Computed values

Formula  Space group  System  measured  Theory  Remark  Result
ZnHgSiSe₄  No. 82  -  -  PET-OMAD-S (machine-learned potential)  -  formation energy -0.42 eV per atom
MoTiNb₂N₄  No. 164  1:1 superlattice  -  MACE-MPA-0 (machine-learned potential)  -  elastic constant C44 141.1 GPa; Poisson's ratio (Hill average) 0.300; longitudinal speed of sound in a polycrystal 8.637 km/s; transverse speed of sound in a polycrystal 4.615 km/s; elastic Debye temperature 702.9 K
Zn2AsBr  -  sheet, two layers, turned 180°, Br over Br  -  r2SCAN+rVV10  doubtful  electron affinity 4.31 eV
Ag₂Na₂TeSe  No. 129  2:2 superlattice  -  DFT (PBEsol)  -  shear modulus (Hill average) 14.87 GPa; Young's modulus (Hill average) 39.22 GPa; elastic constant C11 67.40 GPa; elastic constant C12 13.17 GPa; elastic constant C13 26.86 GPa; elastic constant C33 55.95 GPa
Co2NiPtGe2Si2  Pmm2  1 + 1 superlattice  -  DFT (PBE)  -  largest spin moment on one atom 0.495 μB
GeSi₃  No. 156  -  -  r2SCAN+rVV10+SOC  -  volume 20.6 Å³ per atom
SnSiO4  Pmn21  -  -  rigid-ion Morse (force field)  -  volume 10.1 Å³ per atom
vacancy-ordered double perovskite SnRb₂Cl₆  No. 225  -  volume = 28.94 Å³/atom (diffraction)  DFT (PBE)  -  volume 31.8 Å³ per atom
GeSb₂Te₄  -  two-dimensional crystal  -  DFT-LDA  -  theoretical band gap 0.33 eV
SnTaSrBaO₆  No. 123  2:2 superlattice  -  MACE-MPA-0 (machine-learned potential)  -  elastic constant C44 59.23 GPa; Poisson's ratio (Hill average) 0.213; longitudinal speed of sound in a polycrystal 5.127 km/s; transverse speed of sound in a polycrystal 3.096 km/s; elastic Debye temperature 417.5 K
cubic HfSrO₃  No. 221  -  HfSrO3 (monoclinic): formation enthalpy = -1783.6 kJ/mol (298 K)  DFT (PBE)  doubtful: it includes the strain energy of another functional's geometry  formation energy -3.28 eV per atom
TiSe₂  -  two-dimensional crystal, parallel-stacked bilayer with Se directly above non-interfacial Se  -  DFT-LDA  -  work function 5.56 eV
Sn₂Zr₂S₄SeTe₃  No. 6  2:2 superlattice  -  SevenNet-0 (machine-learned potential)  -  formation energy -0.77 eV per atom
Mg₃Sb₂As₂P₂  No. 111  2:2 superlattice  -  rVV10  -  volume 27.8 Å³ per atom
SnSSe  -  sheet  -  PBE0@PBE  doubtful  ionization potential 7.23 eV
Bi₂Te₂Se  -  two-dimensional crystal, 2L, parallel orientation, Te eclipsing Te  -  rSCAN  -  theoretical smallest direct gap 1.084 eV
GaInSb₂  No. 156  2:2 superlattice  -  DFT (r2SCAN)  -  formation energy -0.20 eV per atom
TaSiC2  P63mc  -  -  PET-OMAD-S (machine-learned potential)  -  bulk modulus 203 GPa
In₂ScYN₄  No. 8  -  -  SCAN  -  theoretical band gap 1.51 eV
MnNi3Al4  P4/mmm  -  -  DFT (PBEsol)  -  lattice constant a 2.818 Å; lattice constant c 12.03 Å; density 5.893 g/cm³; mean distance to the nearest neighbour 2.484 Å; mean distance from Al to its 8 nearest neighbours 2.497 Å
Cd2Zn2S3Te  Pmm2  -  -  PET-MAD-S 1.6+D3(BJ) (machine-learned potential)  -  volume 24.0 Å³ per atom
InSe  -  two-dimensional crystal, two monolayers stacked with a 180° twist, selenium over hollow sites  -  HSEsol  -  theoretical band gap 1.63 eV
Ni₂Fe  No. 187  -  -  DFT (PBE)  -  formation energy 0.00 eV per atom
MoSeTe  -  sheet, two layers, turned 180°, Te over Se  -  DFT-LDA  doubtful  electron affinity 4.80 eV
W₄NbTa  No. 67  2:2 superlattice  -  DFT (PBEsol)  -  density of states within about 0.4 eV of the Fermi level 0.496 states/eV per atom
GaAlTl₂Se₂Te₂  No. 160  2:2 superlattice  -  PBE+D3(BJ)  -  density of states within about 0.4 eV of the Fermi level 0.145 states/eV per atom
HgPtMgSi  No. 186  -  -  BLYP  doubtful  density of states within about 0.4 eV of the Fermi level 0.392 states/eV per atom
ZnHgS₂  No. 186  -  -  DFT (PBEsol)  -  formation energy -0.46 eV per atom
LiCuClBr  Pm  2 + 2 superlattice  -  PBE+D3  -  theoretical band gap 1.31 eV
Li2SrTaNbO7  I4mm  1 + 1 superlattice  -  revPBE  -  hole mass (harmonic mean over directions) 1.614 m_e
GaInSeS  No. 6  1:1 superlattice  -  HSE06@PBE  -  theoretical band gap 1.43 eV
Mg₃CdS₄  No. 8  -  -  DFT (r2SCAN)  -  formation energy -1.44 eV per atom